Relaxed structures from a DFT study of Li on Pb's site in PbSe (Fm-3m)

They can include metastable forms and reference structures, such as a clean host or a free molecule. Learned potentials proposed many of the starting structures, and made any amorphous part.

A periodic cell (LiPb26Se27, charge -1), relaxed in r2SCAN+rVV10:
54
Lattice="9.2109 0 -9.2109 0 9.2109 -9.2109 9.2109 9.2109 0" pbc="T T T"
Se 9.215 9.208 -15.443
Se 12.282 12.283 -15.361
Se 15.35 15.344 -15.357
Pb 6.156 6.145 -12.274
Se 9.214 6.126 -12.295
Pb 12.287 6.152 -12.276
Se 6.137 9.209 -12.295
Pb 9.194 9.212 -12.317
Se 12.297 9.209 -12.302
Pb 6.153 12.275 -12.276
Se 9.216 12.291 -12.289
Pb 12.276 12.27 -12.28
Se 15.353 12.285 -12.288
Se 12.284 15.346 -12.293
Pb 9.214 3.038 -12.243
Pb 9.22 15.384 -12.235
Li 9.222 0.033 -9.19
Pb 6.182 3.041 -9.215
Se 9.213 2.967 -9.216
Pb 12.24 3.042 -9.215
Se 6.138 6.131 -9.219
Pb 9.214 6.098 -9.211
Se 12.282 6.127 -9.224
Pb 3.032 6.177 -9.21
Se 2.989 9.209 -9.22
Pb 6.106 9.213 -9.23
Se 9.21 9.203 -9.221
Pb 12.32 9.215 -9.196
Se 15.431 9.211 -9.219
Se 6.143 12.292 -9.216
Pb 9.213 12.34 -9.212
Se 12.284 12.29 -9.222
Pb 6.19 15.384 -9.208
Se 9.211 15.432 -9.222
Pb 6.184 0.001 -6.184
Pb 9.211 3.042 -6.185
Se 3.07 6.132 -6.151
Pb 3.05 9.214 -6.171
Pb 6.146 12.269 -6.151
Pb 12.274 12.277 -6.152
Pb 9.216 15.385 -6.182
Se 6.139 3.075 -6.145
Se 9.209 6.127 -6.148
Pb 12.279 6.148 -6.149
Pb 6.152 6.156 -6.145
Se 6.131 9.211 -6.138
Pb 9.229 9.214 -6.107
Se 12.286 9.208 -6.14
Se 9.21 12.29 -6.146
Se 3.078 3.074 -3.083
Se 6.143 6.136 -3.078
Pb 3.031 0.002 -3.031
Pb 6.169 9.213 -3.049
Se 9.215 9.207 -3.002

A periodic cell (LiPb26Se27, charge +1), relaxed in r2SCAN+rVV10:
54
Lattice="9.2109 0 -9.2109 0 9.2109 -9.2109 9.2109 9.2109 0" pbc="T T T"
Se 8.747 9.211 -16.24
Pb 12.285 9.212 -15.34
Se 12.25 12.267 -15.348
Pb 15.307 12.345 -15.307
Se 15.309 15.348 -15.312
Pb 9.209 3.1 -12.282
Pb 12.261 6.131 -12.267
Se 9.203 6.158 -12.31
Se 12.272 9.211 -12.271
Pb 15.328 9.21 -12.296
Se 9.204 12.267 -12.306
Pb 12.263 12.291 -12.265
Pb 9.207 15.33 -12.283
Se 12.281 15.364 -12.282
Pb 9.216 9.213 -12.195
Pb 6.141 12.322 -12.231
Se 15.348 12.262 -12.245
Pb 15.347 15.304 -12.233
Se 6.144 9.207 -12.139
Se 9.253 3.091 -9.252
Pb 9.243 6.045 -9.257
Se 9.312 9.207 -9.318
Pb 9.249 12.376 -9.251
Se 9.248 15.322 -9.253
Pb 6.241 3.098 -9.171
Pb 12.278 3.094 -9.212
Se 6.16 6.112 -9.165
Se 12.304 6.155 -9.203
Se 3.064 9.21 -9.19
Pb 6.029 9.208 -9.212
Pb 12.19 9.21 -9.222
Se 6.161 12.311 -9.162
Se 12.309 12.267 -9.203
Pb 6.234 15.316 -9.176
Pb 12.27 15.324 -9.214
Se 16.246 9.207 -8.747
Pb 9.171 3.108 -6.241
Se 9.163 6.11 -6.16
Se 9.165 12.306 -6.16
Pb 9.165 15.321 -6.249
Se 6.101 3.074 -6.1
Pb 6.092 6.076 -6.101
Pb 12.226 6.098 -6.146
Se 3.034 6.16 -6.137
Se 12.131 9.214 -6.139
Pb 12.231 12.329 -6.142
Se 5.97 9.211 -5.978
Pb 9.203 9.215 -6.04
Pb 15.146 9.211 -5.939
Se 3.071 3.058 -3.071
Se 9.192 9.213 -3.066
Se 6.137 6.156 -3.04
Pb 12.234 9.21 -3.031
Li 0.381 0.038 -0.391

A periodic cell (LiPb26Se27, charge -1), relaxed in r2SCAN+rVV10:
54
Lattice="9.2109 0 -9.2109 0 9.2109 -9.2109 9.2109 9.2109 0" pbc="T T T"
Pb 15.386 15.388 -18.404
Se 9.185 9.212 -15.472
Pb 9.206 6.176 -15.38
Pb 6.2 9.219 -15.371
Se 12.248 12.289 -15.365
Se 15.31 15.352 -15.359
Pb 12.272 9.215 -15.342
Se 9.18 6.137 -12.301
Pb 6.139 6.15 -12.261
Pb 12.27 6.151 -12.254
Se 6.098 9.218 -12.3
Pb 9.192 9.218 -12.29
Se 12.256 9.214 -12.314
Pb 6.146 12.287 -12.261
Se 9.179 12.292 -12.297
Pb 12.265 12.28 -12.262
Se 15.315 12.291 -12.294
Se 12.251 15.352 -12.3
Pb 9.208 3.046 -12.226
Pb 3.037 9.212 -12.209
Pb 15.393 9.218 -12.225
Pb 9.208 15.381 -12.228
Pb 6.177 3.043 -9.191
Se 9.18 3.023 -9.222
Pb 12.233 3.04 -9.198
Se 6.104 6.138 -9.222
Pb 9.205 6.077 -9.197
Se 12.247 6.13 -9.222
Se 2.935 9.211 -9.219
Pb 6.121 9.217 -9.206
Se 9.155 9.24 -9.243
Pb 12.325 9.212 -9.172
Se 15.349 9.214 -9.221
Se 6.105 12.296 -9.223
Pb 9.206 12.327 -9.198
Se 12.243 12.295 -9.225
Pb 12.239 15.379 -9.2
Se 9.179 15.473 -9.224
Li 0.203 9.078 -9.051
Pb 9.205 3.04 -6.169
Se 3.036 6.138 -6.153
Se 9.178 6.13 -6.154
Se 9.178 12.294 -6.161
Se 6.098 3.08 -6.144
Pb 6.147 6.156 -6.128
Pb 12.267 6.151 -6.134
Se 6.09 9.215 -6.148
Pb 9.23 9.216 -6.083
Se 12.252 9.213 -6.147
Pb 6.146 12.279 -6.132
Pb 12.27 12.279 -6.132
Se 3.044 3.074 -3.086
Se 6.108 6.143 -3.079
Se 9.186 9.212 -3.04

A periodic cell (LiPb63Se64, charge -1), relaxed in r2SCAN+rVV10:
128
Lattice="-12.2813 0 12.2813 0 12.2813 12.2813 -12.2813 12.2813 0" pbc="T T T"
Pb -3.031 3.033 0.004
Pb -6.141 6.141 0.003
Pb -9.251 9.249 0.005
Pb 0 3.035 3.036
Pb -12.28 9.249 3.035
Pb -15.313 12.282 3.035
Se -12.284 12.282 2.978
Pb -9.246 12.283 3.038
Pb -6.136 3.067 3.067
Se -3.07 3.071 3.074
Pb -9.216 6.146 3.069
Se -6.14 6.141 3.074
Se -9.21 9.21 3.075
Pb -9.217 3.066 6.149
Se -6.14 3.072 6.144
Pb -12.281 6.141 6.144
Se -9.21 6.141 6.144
Pb -6.14 6.142 6.144
Se -3.071 6.141 6.144
Pb -15.344 9.216 6.141
Se -12.28 9.208 6.137
Pb -9.216 9.219 6.141
Se -6.14 9.211 6.145
Pb -18.422 12.282 6.144
Se -15.353 12.281 6.139
Pb -12.28 12.282 6.076
Se -9.207 12.282 6.138
Pb -6.14 12.282 6.144
Pb -15.345 15.348 6.14
Pb -9.216 15.345 6.141
Se -12.281 15.355 6.137
Pb -12.281 18.423 6.145
Se -9.211 3.071 9.214
Pb -15.345 6.137 9.221
Se -12.281 6.134 9.216
Pb -9.216 6.137 9.221
Se -6.14 6.141 9.213
Pb -18.425 9.216 9.222
Se -15.355 9.208 9.211
Pb -12.28 9.212 9.218
Se -9.206 9.207 9.211
Pb -6.134 9.218 9.222
Se -3.069 9.21 9.215
Se -18.426 12.282 9.212
Pb -15.351 12.281 9.215
Se -12.282 12.281 9.194
Pb -9.212 12.282 9.218
Se -6.133 12.282 9.211
Pb -18.426 15.347 9.221
Pb -6.136 15.346 9.22
Se -15.355 15.355 9.21
Pb -12.28 15.35 9.216
Se -9.207 15.356 9.211
Pb -15.345 18.427 9.221
Se -12.281 18.427 9.216
Pb -9.216 18.427 9.222
Pb -12.281 3.033 9.254
Pb -21.531 12.282 9.253
Pb -3.032 12.281 9.253
Pb -12.28 21.531 9.258
Se -12.28 2.978 12.286
Pb -9.25 3.035 12.285
Se -15.35 6.134 12.285
Pb -12.281 6.073 12.286
Se -9.212 6.135 12.285
Se -18.428 9.208 12.285
Pb -15.349 9.213 12.286
Se -12.28 9.188 12.285
Pb -9.211 9.213 12.286
Se -6.133 9.208 12.286
Li -24.555 12.311 12.306
Se -21.585 12.282 12.281
Pb -18.491 12.282 12.285
Se -15.37 12.281 12.283
Pb -12.281 12.28 12.285
Se -9.193 12.281 12.286
Pb -6.07 12.282 12.285
Se -2.979 12.281 12.288
Se -18.428 15.355 12.284
Pb -15.35 15.35 12.285
Se -12.281 15.368 12.284
Pb -9.213 15.351 12.285
Se -6.134 15.355 12.284
Pb -18.421 18.422 12.284
Se -15.35 18.427 12.285
Se -9.212 18.427 12.285
Pb -12.28 18.493 12.285
Pb -15.308 21.531 12.286
Se -12.28 21.574 12.285
Pb -18.426 15.346 15.349
Pb -15.344 18.426 15.35
Pb -15.345 6.137 15.35
Se -12.281 6.135 15.354
Pb -9.215 6.138 15.35
Pb -18.425 9.218 15.35
Se -15.354 9.208 15.359
Pb -12.28 9.213 15.355
Se -9.207 9.209 15.359
Pb -6.135 9.216 15.35
Se -18.427 12.282 15.358
Pb -15.348 12.281 15.353
Se -12.279 12.281 15.371
Pb -9.21 12.282 15.355
Se -6.136 12.282 15.357
Se -21.492 15.354 15.355
Se -15.355 15.355 15.358
Pb -12.281 15.35 15.353
Se -9.207 15.354 15.358
Se -18.421 18.422 15.355
Se -12.281 18.427 15.354
Se -15.351 21.492 15.356
Pb -15.344 9.218 18.432
Se -12.28 9.208 18.433
Pb -9.216 9.217 18.432
Se -15.354 12.282 18.431
Se -9.208 12.282 18.429
Pb -15.345 15.346 18.43
Se -18.421 15.353 18.425
Se -12.281 15.355 18.431
Se -21.491 18.422 18.426
Pb -18.421 18.422 18.425
Se -15.352 18.422 18.425
Se -18.421 21.492 18.426
Pb -12.28 12.281 18.497
Se -15.351 15.353 21.495
Se -18.421 18.422 21.495
Se -21.491 21.492 21.496
Se -12.276 12.281 21.583

A periodic cell (LiPb63Se64, charge -1), relaxed in r2SCAN+rVV10:
128
Lattice="-12.2813 0 12.2813 0 12.2813 12.2813 -12.2813 12.2813 0" pbc="T T T"
Pb -3.012 3.024 0.02
Pb -6.124 6.139 0.018
Pb -9.22 9.241 0.02
Li -12.092 12.167 0.147
Pb -15.291 12.282 3.045
Se -12.267 12.281 2.972
Pb -6.12 3.063 3.086
Se -3.053 3.071 3.086
Pb -9.199 6.142 3.083
Se -6.123 6.14 3.089
Pb -12.261 9.245 3.059
Se -9.193 9.211 3.088
Pb -9.216 12.281 3.064
Se -15.335 12.283 6.148
Pb -12.264 12.281 6.099
Se -9.195 12.282 6.149
Pb -9.196 3.063 6.162
Se -6.123 3.071 6.159
Pb -12.263 6.14 6.157
Se -9.193 6.139 6.159
Pb -6.12 6.14 6.161
Se -3.052 6.142 6.158
Pb -15.326 9.214 6.159
Se -12.263 9.213 6.152
Pb -9.196 9.216 6.159
Se -6.121 9.212 6.16
Pb -18.405 12.283 6.157
Pb -6.117 12.283 6.164
Pb -15.328 15.35 6.159
Pb -9.194 15.346 6.159
Se -12.263 15.352 6.151
Se -9.195 3.07 9.228
Pb -15.328 6.14 9.235
Se -12.264 6.132 9.224
Pb -9.197 6.139 9.238
Se -6.124 6.142 9.229
Pb -18.403 9.214 9.236
Se -15.337 9.209 9.225
Pb -12.262 9.217 9.23
Se -9.191 9.209 9.228
Pb -6.119 9.217 9.238
Se -3.052 9.213 9.23
Se -18.414 12.282 9.227
Pb -15.325 12.283 9.236
Se -12.263 12.283 9.194
Pb -9.195 12.282 9.237
Se -6.113 12.282 9.231
Pb -18.404 15.35 9.235
Pb -12.262 15.348 9.23
Pb -6.119 15.346 9.236
Se -15.338 15.357 9.225
Se -9.191 15.355 9.227
Pb -15.329 18.426 9.234
Se -12.264 18.435 9.224
Pb -9.196 18.423 9.237
Pb -12.261 3.025 9.269
Pb -21.516 12.281 9.269
Pb -3.003 12.282 9.278
Se -12.269 3.01 12.294
Se -15.339 6.132 12.299
Pb -12.261 6.076 12.301
Se -9.196 6.137 12.298
Se -18.409 9.213 12.299
Pb -15.332 9.217 12.3
Se -12.268 9.214 12.294
Pb -9.196 9.216 12.3
Se -6.122 9.214 12.3
Se -21.591 12.28 12.294
Pb -18.459 12.281 12.298
Se -15.37 12.284 12.3
Pb -12.267 12.286 12.295
Se -9.198 12.284 12.288
Pb -6.047 12.28 12.31
Se -2.999 12.283 12.294
Pb -21.512 15.316 12.301
Pb -15.332 15.35 12.301
Pb -9.197 15.347 12.3
Se -18.412 15.353 12.3
Se -12.267 15.371 12.296
Se -6.12 15.351 12.3
Pb -18.409 18.426 12.299
Se -15.339 18.436 12.299
Se -9.196 18.429 12.298
Pb -12.263 18.477 12.3
Pb -15.301 21.542 12.3
Se -12.268 21.592 12.294
Pb -24.542 15.316 15.331
Pb -15.325 6.14 15.366
Se -12.264 6.137 15.367
Pb -18.403 9.217 15.366
Se -15.334 9.21 15.372
Pb -12.262 9.217 15.366
Se -9.193 9.213 15.369
Se -18.413 12.283 15.368
Pb -15.325 12.283 15.368
Se -12.274 12.285 15.37
Pb -9.194 12.282 15.368
Se -6.122 12.282 15.367
Pb -18.404 15.347 15.368
Pb -12.263 15.349 15.366
Se -21.475 15.354 15.369
Se -15.336 15.357 15.373
Se -9.192 15.352 15.371
Pb -21.481 18.422 15.363
Se -18.405 18.425 15.37
Pb -15.325 18.425 15.367
Se -12.264 18.431 15.367
Pb -18.402 21.501 15.364
Se -15.335 21.495 15.367
Pb -15.324 9.217 18.444
Se -12.262 9.214 18.44
Se -15.331 12.283 18.45
Se -9.195 12.282 18.441
Pb -15.327 15.347 18.444
Se -18.402 15.352 18.442
Se -12.262 15.351 18.443
Pb -24.545 18.426 18.435
Se -21.474 18.424 18.439
Pb -18.401 18.421 18.442
Se -15.333 18.422 18.44
Pb -21.479 21.5 18.441
Se -18.404 21.493 18.439
Pb -12.252 12.28 18.515
Se -15.333 15.352 21.512
Se -18.404 18.422 21.51
Pb -24.543 21.54 21.541
Se -21.476 21.494 21.508
Se -12.269 12.283 21.574

A periodic cell (LiPb26Se27, net moment 1 μB), relaxed in HSE06:
54
Lattice="9.2109 0 -9.2109 0 9.2109 -9.2109 9.2109 9.2109 0" pbc="T T T"
Se 9.212 9.211 -15.423
Pb 18.412 15.405 -15.404
Se 12.286 12.297 -15.344
Se 15.365 15.333 -15.345
Se 9.217 6.12 -12.271
Pb 6.134 6.164 -12.289
Pb 12.263 6.17 -12.288
Se 6.143 9.212 -12.282
Pb 9.184 9.211 -12.314
Se 12.299 9.212 -12.29
Pb 15.365 9.212 -12.264
Pb 6.136 12.258 -12.288
Se 9.213 12.307 -12.28
Pb 12.261 12.252 -12.289
Se 15.354 12.3 -12.279
Se 12.287 15.335 -12.27
Li 9.194 0.049 -9.209
Se 9.214 3.021 -9.206
Se 6.152 6.118 -9.206
Pb 9.199 6.125 -9.222
Se 12.294 6.115 -9.202
Pb 15.381 6.196 -9.222
Se 3.001 9.21 -9.21
Pb 6.103 9.21 -9.236
Se 9.218 9.203 -9.208
Pb 12.31 9.213 -9.196
Se 15.433 9.212 -9.208
Pb 15.38 12.226 -9.224
Se 6.145 12.308 -9.209
Pb 9.201 12.307 -9.223
Se 12.286 12.302 -9.205
Se 9.222 15.377 -9.201
Pb 12.228 15.403 -9.221
Pb 9.201 3.019 -6.19
Pb 6.135 6.169 -6.159
Pb 12.268 6.161 -6.157
Pb 3.043 9.21 -6.169
Pb 15.389 9.209 -6.197
Pb 6.132 12.251 -6.159
Pb 12.268 12.258 -6.159
Se 6.153 3.087 -6.137
Se 3.079 6.123 -6.131
Se 9.222 6.112 -6.128
Se 6.133 9.211 -6.123
Pb 9.227 9.21 -6.112
Se 12.286 9.21 -6.135
Se 9.218 12.302 -6.136
Se 3.074 3.088 -3.062
Se 6.148 6.125 -3.063
Pb 9.199 6.192 -3.039
Se 9.215 9.212 -2.993
Pb 12.227 9.211 -3.032
Pb 9.196 12.228 -3.037
Pb 3.018 3.02 -0.01

A periodic cell (LiPb26Se27, net moment 1 μB), relaxed in DD-RSH-CAM:
54
Lattice="9.2109 0 -9.2109 0 9.2109 -9.2109 9.2109 9.2109 0" pbc="T T T"
Se 9.213 9.211 -15.432
Pb 18.413 15.404 -15.402
Se 12.286 12.298 -15.344
Se 15.364 15.332 -15.344
Se 9.216 6.118 -12.273
Pb 6.135 6.163 -12.288
Pb 12.264 6.17 -12.287
Se 6.142 9.212 -12.283
Pb 9.185 9.211 -12.316
Se 12.299 9.212 -12.291
Pb 15.365 9.212 -12.264
Pb 6.136 12.258 -12.288
Se 9.213 12.309 -12.281
Pb 12.261 12.253 -12.289
Se 15.354 12.302 -12.279
Se 12.288 15.334 -12.271
Li 9.194 0.049 -9.209
Se 9.214 3.013 -9.206
Se 6.151 6.116 -9.207
Pb 9.199 6.122 -9.222
Se 12.294 6.113 -9.203
Pb 15.381 6.194 -9.221
Se 2.993 9.21 -9.209
Pb 6.101 9.21 -9.236
Se 9.218 9.203 -9.208
Pb 12.313 9.213 -9.196
Se 15.441 9.213 -9.209
Pb 15.38 12.228 -9.223
Se 6.144 12.31 -9.209
Pb 9.201 12.31 -9.223
Se 12.287 12.304 -9.206
Se 9.222 15.385 -9.201
Pb 12.229 15.402 -9.221
Pb 9.201 3.02 -6.189
Pb 6.136 6.168 -6.158
Pb 12.268 6.161 -6.156
Pb 3.043 9.21 -6.168
Pb 15.388 9.209 -6.195
Pb 6.133 12.252 -6.159
Pb 12.268 12.259 -6.158
Se 6.152 3.088 -6.136
Se 3.079 6.122 -6.131
Se 9.221 6.111 -6.128
Se 6.132 9.211 -6.122
Pb 9.226 9.21 -6.11
Se 12.287 9.21 -6.134
Se 9.217 12.303 -6.136
Se 3.075 3.089 -3.064
Se 6.147 6.125 -3.064
Pb 9.199 6.191 -3.039
Se 9.214 9.212 -2.984
Pb 12.228 9.211 -3.034
Pb 9.197 12.23 -3.037
Pb 3.019 3.022 -0.01

A periodic cell (LiPb26Se27, charge -1), relaxed in HSE06:
54
Lattice="9.2109 0 -9.2109 0 9.2109 -9.2109 9.2109 9.2109 0" pbc="T T T"
Se 9.212 9.21 -15.427
Pb 12.257 9.212 -15.373
Se 12.283 12.282 -15.361
Se 15.345 15.349 -15.355
Pb 6.16 6.149 -12.269
Se 9.211 6.131 -12.29
Pb 12.278 6.157 -12.268
Se 6.142 9.211 -12.296
Pb 9.198 9.208 -12.293
Se 12.295 9.21 -12.3
Pb 6.154 12.274 -12.275
Se 9.213 12.284 -12.289
Pb 12.271 12.267 -12.273
Se 15.355 12.283 -12.289
Se 12.288 15.345 -12.298
Pb 9.217 3.043 -12.237
Pb 9.222 15.383 -12.237
Li 9.22 0.036 -9.189
Pb 6.19 3.042 -9.211
Se 9.214 2.979 -9.217
Pb 12.234 3.046 -9.217
Se 6.143 6.134 -9.219
Pb 9.215 6.116 -9.213
Se 12.276 6.133 -9.219
Se 3.005 9.21 -9.213
Pb 6.133 9.21 -9.232
Se 9.212 9.202 -9.222
Pb 12.298 9.214 -9.2
Se 15.411 9.211 -9.218
Se 6.141 12.287 -9.219
Pb 9.215 12.32 -9.212
Se 12.283 12.283 -9.219
Pb 6.188 15.384 -9.209
Se 9.21 15.421 -9.22
Pb 12.245 15.384 -9.214
Pb 6.189 0.004 -6.187
Pb 9.209 3.043 -6.191
Se 3.072 6.134 -6.151
Se 9.211 6.129 -6.156
Pb 0.005 6.175 -6.179
Pb 6.161 6.153 -6.151
Pb 12.275 6.151 -6.151
Se 12.289 9.208 -6.15
Pb 6.154 12.269 -6.157
Pb 12.273 12.275 -6.154
Se 6.136 3.072 -6.142
Se 6.129 9.209 -6.137
Pb 9.233 9.213 -6.131
Se 9.212 12.286 -6.146
Se 3.077 3.074 -3.084
Se 6.139 6.136 -3.081
Pb 3.03 0.001 -3.031
Pb 6.165 9.211 -3.045
Se 9.21 9.211 -3.02

A periodic cell (LiPb26Se27, atomic moments summing to 0.7 μB), relaxed in HSE06:
54
Lattice="9.2109 0 -9.2109 0 9.2109 -9.2109 9.2109 9.2109 0" pbc="T T T"
Se 9.212 9.21 -15.422
Pb 18.413 15.405 -15.403
Se 12.286 12.297 -15.344
Se 15.365 15.333 -15.345
Se 9.216 6.12 -12.271
Pb 6.134 6.165 -12.289
Pb 12.263 6.171 -12.288
Se 6.144 9.212 -12.281
Pb 9.184 9.211 -12.314
Se 12.298 9.211 -12.29
Pb 15.366 9.212 -12.264
Pb 6.136 12.257 -12.288
Se 9.213 12.307 -12.28
Pb 12.26 12.252 -12.289
Se 15.354 12.301 -12.279
Se 12.287 15.335 -12.27
Li 9.194 0.049 -9.209
Se 9.214 3.022 -9.206
Se 6.152 6.118 -9.207
Pb 9.198 6.125 -9.223
Se 12.293 6.115 -9.202
Pb 15.382 6.196 -9.222
Se 3.003 9.21 -9.21
Pb 6.104 9.21 -9.236
Se 9.218 9.203 -9.208
Pb 12.31 9.213 -9.195
Se 15.431 9.213 -9.208
Pb 15.38 12.226 -9.224
Se 6.145 12.308 -9.209
Pb 9.2 12.307 -9.223
Se 12.286 12.302 -9.205
Se 9.223 15.375 -9.2
Pb 12.228 15.404 -9.221
Pb 9.201 3.018 -6.189
Pb 6.136 6.17 -6.159
Pb 12.267 6.162 -6.157
Pb 3.043 9.21 -6.169
Pb 15.389 9.209 -6.197
Pb 6.133 12.251 -6.16
Pb 12.267 12.258 -6.159
Se 6.152 3.087 -6.137
Se 3.079 6.124 -6.131
Se 9.221 6.112 -6.129
Se 6.134 9.211 -6.123
Pb 9.227 9.21 -6.113
Se 12.286 9.21 -6.135
Se 9.217 12.301 -6.137
Se 3.074 3.088 -3.063
Se 6.147 6.125 -3.064
Pb 9.199 6.192 -3.038
Se 9.216 9.212 -2.994
Pb 12.227 9.211 -3.032
Pb 9.196 12.228 -3.037
Pb 3.018 3.02 -0.01

A periodic cell (LiPb26Se27, charge +1), relaxed in HSE06:
54
Lattice="9.2109 0 -9.2109 0 9.2109 -9.2109 9.2109 9.2109 0" pbc="T T T"
Se 8.723 9.21 -16.246
Se 12.246 12.269 -15.348
Pb 15.306 12.352 -15.308
Se 15.309 15.352 -15.31
Pb 9.211 3.102 -12.28
Pb 12.257 6.126 -12.264
Se 9.205 6.151 -12.309
Se 12.275 9.211 -12.273
Se 9.205 12.272 -12.305
Pb 12.258 12.296 -12.262
Pb 9.208 15.328 -12.28
Se 12.281 15.367 -12.282
Pb 6.137 6.093 -12.23
Pb 9.219 9.211 -12.164
Pb 6.142 12.324 -12.228
Se 15.348 12.266 -12.241
Se 6.135 9.208 -12.14
Se 9.254 3.109 -9.252
Pb 9.246 6.05 -9.26
Se 9.308 9.206 -9.311
Pb 9.251 12.37 -9.253
Se 9.25 15.301 -9.252
Pb 6.248 3.117 -9.163
Pb 12.275 3.097 -9.214
Se 6.159 6.116 -9.165
Se 12.305 6.15 -9.205
Se 3.079 9.211 -9.199
Pb 6.021 9.208 -9.23
Pb 12.159 9.21 -9.224
Se 6.158 12.308 -9.163
Se 12.309 12.272 -9.204
Pb 6.241 15.296 -9.169
Pb 12.268 15.321 -9.217
Se 16.249 9.207 -8.725
Pb 9.157 15.302 -6.256
Pb 9.164 3.126 -6.247
Se 9.163 6.113 -6.157
Se 9.165 12.302 -6.159
Se 6.099 3.069 -6.099
Pb 6.091 6.069 -6.102
Pb 12.223 6.098 -6.148
Se 3.03 6.157 -6.137
Pb 3.107 9.212 -6.128
Se 12.134 9.214 -6.131
Pb 12.226 12.329 -6.144
Se 5.981 9.211 -5.99
Pb 9.222 9.215 -6.031
Pb 15.149 9.211 -5.942
Se 3.071 3.055 -3.07
Pb 6.116 9.21 -3.118
Se 9.2 9.214 -3.079
Se 6.138 6.153 -3.035
Pb 12.228 9.211 -3.027
Li 0.383 0.045 -0.392

A periodic cell (LiPb26Se27, charge -1), relaxed in DD-RSH-CAM:
54
Lattice="9.2109 0 -9.2109 0 9.2109 -9.2109 9.2109 9.2109 0" pbc="T T T"
Se 9.212 9.21 -15.431
Pb 12.258 9.212 -15.372
Se 12.283 12.282 -15.361
Se 15.345 15.349 -15.355
Pb 6.159 6.149 -12.27
Se 9.21 6.131 -12.289
Pb 12.278 6.156 -12.269
Se 6.142 9.211 -12.295
Pb 9.2 9.208 -12.293
Se 12.295 9.21 -12.3
Pb 6.153 12.275 -12.276
Se 9.213 12.285 -12.289
Pb 12.272 12.268 -12.274
Se 15.355 12.283 -12.289
Se 12.288 15.345 -12.298
Pb 9.218 3.045 -12.239
Pb 9.222 15.382 -12.24
Li 9.22 0.036 -9.189
Pb 6.188 3.044 -9.211
Se 9.214 2.975 -9.217
Pb 12.237 3.047 -9.218
Se 6.143 6.134 -9.219
Pb 9.215 6.116 -9.213
Se 12.276 6.133 -9.219
Se 3.001 9.21 -9.213
Pb 6.133 9.21 -9.231
Se 9.212 9.202 -9.222
Pb 12.297 9.213 -9.202
Se 15.416 9.211 -9.218
Se 6.142 12.287 -9.218
Pb 9.215 12.319 -9.212
Se 12.283 12.283 -9.219
Pb 6.186 15.383 -9.209
Se 9.21 15.425 -9.22
Pb 12.247 15.382 -9.214
Pb 6.188 0.003 -6.186
Pb 9.209 3.044 -6.189
Se 3.072 6.134 -6.151
Se 9.211 6.129 -6.156
Pb 0.005 6.173 -6.177
Pb 6.16 6.151 -6.151
Pb 12.275 6.151 -6.15
Se 12.288 9.208 -6.151
Pb 6.154 12.27 -6.156
Pb 12.274 12.276 -6.153
Se 6.136 3.072 -6.142
Se 6.128 9.209 -6.137
Pb 9.232 9.213 -6.132
Se 9.212 12.287 -6.146
Se 3.077 3.074 -3.084
Se 6.14 6.136 -3.08
Pb 3.032 0.001 -3.033
Pb 6.164 9.211 -3.047
Se 9.21 9.211 -3.016

A periodic cell (LiPb26Se27, atomic moments summing to 0.8 μB), relaxed in DD-RSH-CAM:
54
Lattice="9.2109 0 -9.2109 0 9.2109 -9.2109 9.2109 9.2109 0" pbc="T T T"
Se 9.212 9.211 -15.426
Pb 18.413 15.403 -15.402
Se 12.286 12.297 -15.345
Se 15.364 15.334 -15.345
Se 9.216 6.119 -12.272
Pb 6.134 6.162 -12.289
Pb 12.264 6.168 -12.287
Se 6.144 9.212 -12.281
Pb 9.186 9.211 -12.314
Se 12.299 9.212 -12.291
Pb 15.365 9.212 -12.264
Pb 6.136 12.259 -12.288
Se 9.213 12.307 -12.281
Pb 12.261 12.254 -12.289
Se 15.354 12.3 -12.279
Se 12.287 15.335 -12.271
Li 9.194 0.049 -9.209
Se 9.214 3.017 -9.206
Se 6.152 6.118 -9.207
Pb 9.199 6.124 -9.222
Se 12.293 6.115 -9.203
Pb 15.381 6.193 -9.221
Se 2.999 9.21 -9.21
Pb 6.104 9.21 -9.235
Se 9.218 9.203 -9.208
Pb 12.31 9.213 -9.197
Se 15.435 9.213 -9.209
Pb 15.379 12.229 -9.223
Se 6.144 12.308 -9.209
Pb 9.201 12.307 -9.223
Se 12.286 12.302 -9.206
Se 9.222 15.38 -9.201
Pb 12.229 15.402 -9.221
Pb 9.201 3.02 -6.188
Pb 6.135 6.167 -6.158
Pb 12.268 6.16 -6.156
Pb 3.043 9.21 -6.168
Pb 15.387 9.209 -6.195
Pb 6.132 12.253 -6.159
Pb 12.268 12.26 -6.158
Se 6.152 3.087 -6.137
Se 3.078 6.124 -6.131
Se 9.221 6.112 -6.129
Se 6.133 9.211 -6.123
Pb 9.226 9.21 -6.113
Se 12.285 9.21 -6.135
Se 9.217 12.302 -6.137
Se 3.074 3.088 -3.063
Se 6.147 6.125 -3.064
Pb 9.199 6.19 -3.039
Se 9.215 9.212 -2.99
Pb 12.229 9.211 -3.034
Pb 9.197 12.23 -3.037
Pb 3.02 3.022 -0.01
